First-principles data

- HfZr3Nb2N6 (hafnium zirconium niobium nitride) (P3m1, trigonal), +0.5% biaxial strain in the (0001) plane: GGA-PBEsol (remark: doubtful) strain-induced change in total energy 0.822 meV atom⁻¹
- Ge2Sc2Te5 (P-3m1, trigonal), +2% uniaxial strain along [1-100]: optB86b-vdW directionally averaged hole effective mass (harmonic mean) 0.652 mₑ
- AgO4I (I-42m), -0.5% biaxial strain in the (001) plane: HSE calculated direct band gap 2.336 eV
- MnRhCd2 (Fm-3m): MACE-MPA-0 (machine-learned potential) V/N 17.3 Å3/atom
- CsCl-type MgY: GGA-PBE density of electronic states g(E) within roughly 0.2 eV on either side of the Fermi level 1.257 states/eV per atom, Drude plasma energy ħω_p averaged over directions 3.858 eV, bulk resistivity × MFP, directional mean 11.46 10⁻¹⁶ Ω m²
- Zn4TeSe3 (P-43m), at 4 GPa: PBEsol+D3 effective mass of electrons 0.09 mₑ
- PbTi2SiO6 (P4/mmm): GGA-PBEsol V/N 11.6 Å3/atom
- TiSn3Se8 (titanium tin selenide) (C2/m, monoclinic), +1% biaxial strain in the (100) plane: LDA (remark: doubtful) density of electronic states g(E) within roughly 0.4 eV on either side of the Fermi level 0.263 states/eV per atom
- LaBiSc2O6 (lanthanum bismuth scandium oxide) (P-3m1, trigonal): GGA-PBE formation energy from the elements -2.89 eV atom⁻¹
- FeZrN2Cl (F222, orthorhombic): GGA-PBEsol V/N 14.7 Å3/atom
- PbSnZnS3 (lead tin zinc sulfide) (I4mm, tetragonal): GGA-PBEsol V/N 22.6 Å3/atom
- zincblende GaAs: PBE+D3(BJ) V/N 23.2 Å3/atom; vs measured: volume = 22.59 Å³/atom (diffraction)
- BaCaHf2O6 (barium calcium hafnium oxide) (P4/mmm, tetragonal): GGA-PBEsol volumetric mass density 7.552 g/cm^3, mean nearest-neighbour (NN) spacing 2.209 Å, lattice parameter a 4.108 Å, lattice parameter c 8.213 Å, ⟨dNN⟩ (Ca site, 12-fold coordination) 2.865 Å
- MgCdSSe (P3m1, trigonal), -2.4% biaxial strain in the (10-10) plane: GW (G0W0@PBE) calculated direct band gap 2.336 eV
- PbTiO2Se (P4/mmm): RPBE (remark: doubtful: the gap is so narrow that the bands may be crossed or inverted) calculated VBM–CBM gap 0.10 eV
- rosiaite-type PbSb2O6, +0.8% biaxial strain in the (10-10) plane: r²SCAN lowest ω_opt(Γ) (< 0 if imaginary) 67.57 1/cm, orientationally averaged electronic relative permittivity εr,∞ 4.066, orientationally averaged refractive index in the long-wavelength limit 2.017; vs measured: unstrained PbSb2O6 (P-31m): refractive index = 1.92 (at 589 nm, along c, immersion in Cargille liquids)